Calculations on MoSSe (Cm) (+2.25% biaxial strain parallel to (100), zero out-of-plane strain) with DFT (LDA) yield a calculated VBM–CBM gap of 0.60 eV. Measurements on MoSSe (P3m1) find an optical gap of 1.78 eV (film, 1 layer, 0 K, photoluminescence of the neutral exciton).

With MACE-MPA-0 (machine-learned potential), we obtain for the Mg-Pd-Ag compound Mg4PdAg (P4/mmm) (remark: doubtful: it relaxed to a cell whose proportions differ from the given one's by over 8%) a lowest zone-center optical phonon frequency (negative if imaginary) of 66.88 cm^-1.

Calculations on La2Zn2PSbO2 (P4mm) (+3% uniaxial strain along [100], other dimensions held) with DFT-r2SCAN (remark: without LO-TO splitting) yield an ω_max(Γ) of 412 cm^-1.

Calculations on gadolinium copper manganese germanide (GdCuMnGe2) (I-4m2) with DFT-HSE06 yield a magnetic moment per atom of 2.23 Bohr magnetons per atom.